## Si₃Sn in C2/m
SCAN results
computed bandgap: 0.53 eV

## GaTe₂Tl in I4/mcm
r2SCAN results
computed bandgap: 0.88 eV
experiment: band gap 0.84 eV (thermal gap from electrical transport)

## CaLiSn in P-6m2
PBEsol results
computed bandgap: 0.00 eV

## ReRu in P3m1
WC results
computed bandgap: 0.00 eV

## CuLaOSe in P4/nmm, +3% biaxial strain in (001), no Poisson relaxation
HSE03 results
computed bandgap: 2.44 eV
experiment: unstrained CuLaOSe (ZrCuSiAs type, P4/nmm): band gap 2.8 eV

## BiVBr6, sheet, +3% uniaxial strain along a shortest lattice vector
HSE06 results
computed bandgap: 2.32 eV

## InN₂Sc in R-3m
r²SCANh results
computed bandgap: 3.01 eV

## O₆SrZr₃ in R32
HSE06 results
remark: doubtful: the step to a band edge, which was taken from another method's bands, may not hold here
computed bandgap: 0.39 eV

## CO₄Si in P2₁, biaxial ε_∥ = +0.8%, (010) plane
r²SCAN+D4 results
computed bandgap: 7.23 eV

## HfS₃SeTa in P3m1, uniaxially strained by -1.5% along [1-100]
PBE+D3(BJ) results
computed bandgap: 0.00 eV

## Nb₂ReS₈Ta in P2/m
rev-vdW-DF2 results
computed bandgap: 0.00 eV

## Cd₂SSe in P3m1, fixed Hg₂SSe cell
LDA (VWN) results
computed bandgap: 0.33 eV